Calculated properties

Calculations on LaZrN$_2$ (R$\bar{3}$m) ((0001) plane strained biaxially by +2.25%, remaining dimensions unchanged) with PET-MAD-S 1.6 (machine-learned potential) yield an E$_{strained}$ − E$_{unstrained}$ of 16.00 meV atom⁻¹ and a mean in-plane stress (negative in compression) of 7.483 GPa.
Calculations on Au$_3$PSe$_4$ (Pmn2$_1$) with r2SCAN+rVV10 yield a computed VBM–CBM gap of 0.47 eV.
With r2SCAN meta-GGA, we obtain for Sc$_2$AsSbO$_8$ (Cmmm) an atomic volume of 11.2 A^3/atom.
Calculations on WAsS$_5$ (C2/c) with AM05 (remark: doubtful: it includes the strain energy of another functional's geometry) yield a ΔH$_f$ of -0.09 eV/atom.
Calculations on MnPd$_7$ (I4/mmm) with MACE-MPA-0 (machine-learned potential) yield a Debye temperature from elastic constants of 296.9 K.
Calculations on cubic Laves phase YCo2 (Fd-3m) (+1.6% biaxial strain in the (111) plane) with GGA-PBEsol yield a computed VBM–CBM gap of 0.00 eV. Experiment gives unstrained YCo2 (Fd-3m) a band gap of 0 eV (a metal, no gap).
With r2SCAN meta-GGA, we obtain for CrMoIr2 (P2/m) a reflectance (589 nm) of 63.16 %, an index of refraction at 589 nm of 5.196, a k (589 nm) of 4.247, an index of refraction at 193 nm of 1.155 and a k (193 nm) of 2.919.
Calculations on ReCr$_8$ (I4/mmm) with GGA-PBEsol yield an atomic volume of 11.6 A^3/atom.
With r2SCAN meta-GGA, we obtain for Au5AgSb (P4/mmm) (-1.5% biaxial strain in the (100) plane) an atomic volume of 19.6 A^3/atom.
With r2SCAN meta-GGA, we obtain for Pb2AgCuS2F2 (P-4m2) an atomic volume of 18.1 A^3/atom.
Calculations on Mg$_5$PdIn$_2$ (I4/mmm) (+0.5% biaxial strain parallel to (001)) with SCAN (remark: doubtful) yield a near-Fermi-level density of states (DOS, window half-width ≈ 0.2 eV) of 0.312 states/eV per atom.
With optB88-vdW, we obtain for anticotunnite Mg$_2$Ge a computed VBM–CBM gap of 0.00 eV. Experimentally, Mg2Ge (CaF2 type, Fm-3m) has a band gap of 0.57 eV (indirect, optical).
Calculations on CCl2OS (P21/c) with rVV10 yield a ΔH$_f$ of -0.57 eV/atom.
With r2SCAN+D3(BJ), we obtain for CBrN (Imm2) a m$_e$* of 0.76 m₀.
With HSE06+D3(BJ), we obtain for ordered Ga$_{0.875}$Al$_{0.125}$Te (P3m1) a computed smallest direct gap of 1.514 eV.
With HSE06 hybrid DFT, we obtain for Ag$_2$ZnSiSSe$_3$ (Cm) ((001) plane strained biaxially by +2.4%, remaining dimensions unchanged) a computed smallest direct gap of 1.790 eV.
With GGA-PBEsol, we obtain for Cr$_2$B (I4/mcm) (under uniaxial strain of +1% in the [001] direction) an atomic volume of 9.2 A^3/atom. Experimentally, unstrained Cr2B (I4/mcm) has a volume of 9.67 Å³/atom (diffraction).
Calculations on Nb2O5 (Pmma) with r2SCAN meta-GGA yield an a of 7.365 angstrom, a unit cell dimension b of 3.838 angstrom, a c of 6.182 angstrom, a ρ of 5.051 g/cc, a mean nearest-neighbor separation of 1.929 angstrom and a minimum first-shell distance around O of 1.913 angstrom. Measurements on Nb2O5 (phase not stated) find a density of 4.47 g/cm³ (given as specific gravity).
With revTPSS, we obtain for KTlCdSnSe$_4$ (I222) a m$_e$* of 0.46 m₀.
With HSE06 hybrid DFT, we obtain for YAlB2O6 (R-3) a ρ of 3.992 g/cc, a mean nearest-neighbor separation of 1.520 angstrom, an a of 4.694 angstrom, a c of 15.27 angstrom and an average Al-site bond length (6 nearest neighbors) of 1.914 angstrom.
With MACE-MPA-0 (machine-learned potential), we obtain for corundum-type V2O3 (R-3c) (+1% biaxial strain in the (11-20) plane) an atomic volume of 10.8 A^3/atom. In experiments on unstrained V2O3 (R-3c), the volume is 9.86 Å³/atom (diffraction).
Calculations on SbP (C2/m) (at 1 gigapascals) with r2SCAN meta-GGA yield a near-Fermi-level density of states (DOS, window half-width ≈ 0.2 eV) of 0.208 states/eV per atom and a mean Fermi velocity ⟨v$_F$⟩ of 10.57 10⁵ m/s.
With rSCAN, we obtain for fluorite-type FeSi$_2$ a near-Fermi-level density of states (DOS, window half-width ≈ 0.2 eV) of 0.853 states/eV per atom and a mean Fermi velocity ⟨v$_F$⟩ of 4.238 10⁵ m/s.
With HSE06 hybrid DFT, we obtain for Fe$_6$BSi$_2$ (P$\bar{6}$2m) (+3% biaxial strain parallel to (0001)) a computed VBM–CBM gap of 0.00 eV.
With PBEsol+SOC, we obtain for CaMn$_3$SiGe$_3$O$_{12}$ (R$\bar{3}$) (remark: not the ground state) a computed VBM–CBM gap of 0.37 eV.
Calculations on TlHCl$_2$ (P2$_1$/m) with r2SCAN+rVV10 (remark: doubtful: it relaxed to a cell whose proportions differ from the given one's by over 8%; without LO-TO splitting) yield a top zone-centre optical mode of 2340 1/cm.
Calculations on CdHg$_3$MgTe$_5$ (R3m) with vdW-DF2 yield a ΔH$_f$ of -0.27 eV/atom.
With GGA-PBEsol, we obtain for MgCoSn (P4/nmm) (cell parameters taken from MgCoGe) a near-Fermi-level density of states (DOS, window half-width ≈ 0.2 eV) of 0.463 states/eV per atom, a stiffness matrix element C11 of 254.4 GPa, a stiffness matrix element C12 of 142.8 GPa, a stiffness matrix element C13 of 94.21 GPa, a stiffness matrix element C33 of 258.6 GPa and a stiffness matrix element C44 of -6.33 GPa.
Calculations on PtSnMoS6 (P3m1) (on the lattice of PtSnMoSe6) with r2SCAN+rVV10 yield a mean nearest-neighbor separation of 2.499 angstrom and an average S-site bond length (3 nearest neighbors) of 2.500 angstrom.
With HSE06+D3(BJ), we obtain for AuBiO$_2$ (P2$_1$/m) (remark: doubtful: it includes the strain energy of another functional's geometry) a ΔH$_f$ of -0.69 eV/atom.
With r2SCAN+D3(BJ), we obtain for C$_{14}$H$_{14}$N$_4$O$_6$ (P$\bar{1}$) (under uniaxial strain of +1.5% in the [100] direction) (remark: without LO-TO splitting) a top zone-centre optical mode of 3456 1/cm.
With DFT-LDA, we obtain for SiSeS (P4/mbm) a computed VBM–CBM gap of 0.00 eV.